{"formula": "AuInAs2", "sg": "P4/mmm", "xc": "SCAN", "N(E) within ~0.2 eV of E_F [states/eV per atom]": 0.434, "mean Fermi velocity ⟨v_F⟩ [10⁵ m/s]": 9.473}
{"formula": "Ba₂O₆SnTi", "sg": "Pmm2", "xc": "GGA-PBE", "CBM effective mass [mₑ]": 0.36}
{"formula": "4H-SZn", "xc": "PET-OMAD-S (machine-learned potential)", "lowest optical-branch frequency at the BZ center (negative for an imaginary mode) [1/cm]": 56.07}
{"formula": "CdO₄Sn₂Zn", "sg": "P4mm", "case": "under 6 GPa", "xc": "PBE+D3(BJ)", "theoretical band-gap energy [eV]": 0.4}
{"formula": "GaSeTeTl", "sg": "C2", "xc": "GGA-PBE", "mean atomic volume [Å^3/atom]": 31}
{"formula": "TaMo", "sg": "R-3m", "xc": "r2SCAN meta-GGA", "mean atomic volume [Å^3/atom]": 17}
{"formula": "Al₂O₉Sc₃Y", "sg": "P3m1", "xc": "r2SCAN meta-GGA", "mean atomic volume [Å^3/atom]": 11}
{"formula": "Si₉Sn", "sg": "I-4m2", "case": "uniaxial strain ε = +1% along [001]", "xc": "PET-MAD-S 1.6 (machine-learned potential)", "mean atomic volume [Å^3/atom]": 22}
{"formula": "ZrTiSi4", "sg": "C2/m", "xc": "GGA-PBE", "theoretical band-gap energy [eV]": 0.0}
{"formula": "Fe5Rh4Cu", "sg": "P4/m", "xc": "MACE-MPA-0 (machine-learned potential)", "VRH shear modulus G [GPa]": 47.43, "Hill Young's modulus E_H [GPa]": 131.1, "C11 [GPa]": 266.1, "C12 [GPa]": 115.9, "C13 [GPa]": 176.2, "C33 [GPa]": 200.2}
{"formula": "theta-NTa", "xc": "MS2", "N(E) within ~0.2 eV of E_F [states/eV per atom]": 0.030}
{"formula": "Al₃AsGaP₃", "sg": "Cm", "case": "under biaxial strain of +1% in the (001) plane", "xc": "GGA-PBEsol", "mean atomic volume [Å^3/atom]": 21}
{"formula": "CO₈Si₃", "sg": "C2", "case": "under biaxial strain of -0.75% in the (001) plane", "xc": "GGA-PBEsol", "CBM effective mass [mₑ]": 0.52}
{"formula": "AlLiN₄Si₂", "sg": "I-4", "xc": "GGA-PBE", "theoretical minimum direct energy gap [eV]": 3.642}
{"formula": "CuAu-I AlAs₂Ga", "case": "under biaxial strain of -3% in the (110) plane", "xc": "GGA-PBE", "remark": "without LO-TO splitting", "highest Γ-point phonon frequency [1/cm]": 367}
{"formula": "In2Ge2O7", "sg": "Fd-3m", "case": "-2% biaxial strain in the (001) plane", "xc": "PET-OMat-S (machine-learned potential)", "mean atomic volume [Å^3/atom]": 11, "lab value": "unstrained In2Ge2O7 (C2/m): volume 12.54 Å³/atom (diffraction)"}
{"formula": "BrINa₆O₂", "sg": "P4/mmm", "case": "under biaxial strain of +0.5% in the (100) plane", "xc": "PBE+D4", "hole eff. mass (directional harmonic avg.) [mₑ]": 1.363}
{"formula": "AgCoF₆Mg", "sg": "P-31c", "xc": "PBE+U", "magnetization M [μB/atom]": 0.0}
{"formula": "CsInSeTe", "sg": "Fmmm", "xc": "GGA-PBE", "theoretical band-gap energy [eV]": 1.5}
{"formula": "Ge₃N₈Si₃", "sg": "P-6", "case": "under biaxial strain of -1.5% in the (0001) plane", "xc": "GGA-PBE", "theoretical band-gap energy [eV]": 3.3}
{"formula": "Ag₂MnN₂", "sg": "P-3m1", "xc": "r2SCAN meta-GGA", "formation energy [eV per atom]": 0.2}
{"formula": "H₃MgTl", "sg": "Pm-3m", "case": "under biaxial strain of +3% in the (110) plane", "xc": "PET-OMAD-S (machine-learned potential)", "mean atomic volume [Å^3/atom]": 13}
{"formula": "Sn3V2S2Se8", "sg": "P3m1", "xc": "optB88-vdW", "magnetization M [μB/atom]": 0.1}
{"formula": "Ca₂LaNaO₁₂Ti₄", "sg": "P-42m", "xc": "SevenNet-0 (machine-learned potential)", "formation energy [eV per atom]": -3.1}
{"formula": "MoVP2F2", "sg": "P-6m2", "xc": "r²SCAN+rVV10", "formation energy [eV per atom]": -0.8}
{"formula": "CaCdCl₄", "sg": "C2/m", "xc": "PBE+D3(BJ)", "VRH shear modulus G [GPa]": 10.03, "Hill Young's modulus E_H [GPa]": 25.87}
{"formula": "hexagonal diamond Si", "sg": "P6₃/mmc", "xc": "spline MEAM (force field)", "mean atomic volume [Å^3/atom]": 20, "lab value": "Si (Fd-3m): volume 20.02 Å³/atom (diffraction)"}
{"formula": "GeNi₄Si", "sg": "Pmc2₁", "case": "under biaxial strain of -2.4% in the (100) plane, other dimensions fixed", "xc": "PET-OMat-S (machine-learned potential)", "strain energy [meV per atom]": 16.83, "half-trace of the in-plane stress tensor (compression negative) [GPa]": -10.50}
{"formula": "Ca₂La", "sg": "Fd-3m", "xc": "r2SCAN meta-GGA", "N(E) within ~0.2 eV of E_F [states/eV per atom]": 2.457}
{"formula": "C₃HfN₃Zr₅", "sg": "Cm", "xc": "SCAN", "remark": "doubtful: it includes the strain energy of another functional's geometry", "formation energy [eV per atom]": -1.6}
{"formula": "AsINi₂", "case": "free-standing 2D crystal", "xc": "GGA-PBEsol", "magnetization M [μB/atom]": 0.3}
{"formula": "GeO₁₆SiZr₆", "sg": "C2", "xc": "rigid-ion Morse (force field)", "mean atomic volume [Å^3/atom]": 11}